{"compound": "Ti2Sn3S7Se3", "space_group": "P3m1", "system": "+0.75% uniaxial strain along [11-20]", "method": "r2SCAN+D3(BJ)", "remark": "doubtful", "strain energy [meV atom⁻¹]": 0.482, "applied uniaxial stress (σ > 0 for tension) [GPa]": 0.912}
{"compound": "V2AlC", "space_group": "R-3m", "method": "DFT-PBEsol", "ωp ∥ c [eV]": 3.793, "direction-averaged resistivity scaling figure of merit (ρ0λ) [10⁻¹⁶ Ω m²]": 11.04, "product of resistivity and electron mean free path in the ab plane [10⁻¹⁶ Ω m²]": 11.10, "ρλ figure of merit for c-axis transport [10⁻¹⁶ Ω m²]": 10.92, "relative energy vs. the P63/mmc polymorph [meV atom⁻¹]": 91.81, "Poisson's ratio (Voigt–Reuss–Hill average)": 0.310, "expt.": "V2AlC (211 MAX phase, P63/mmc): Poisson's ratio = 0.2"}
{"compound": "K2CdBr2Cl2", "space_group": "C2/m", "method": "DFT-r2SCAN", "average volume per atom [Å3/atom]": 30.6}
{"compound": "silver aluminum selenide (AgAlSe2)", "space_group": "P3m1", "system": "+1% axial strain in the [1-100] direction", "method": "DFT-r2SCAN", "average volume per atom [Å3/atom]": 21.5, "expt.": "unstrained AgAlSe2 (I-42d): volume = 23.83 Å³/atom (diffraction)"}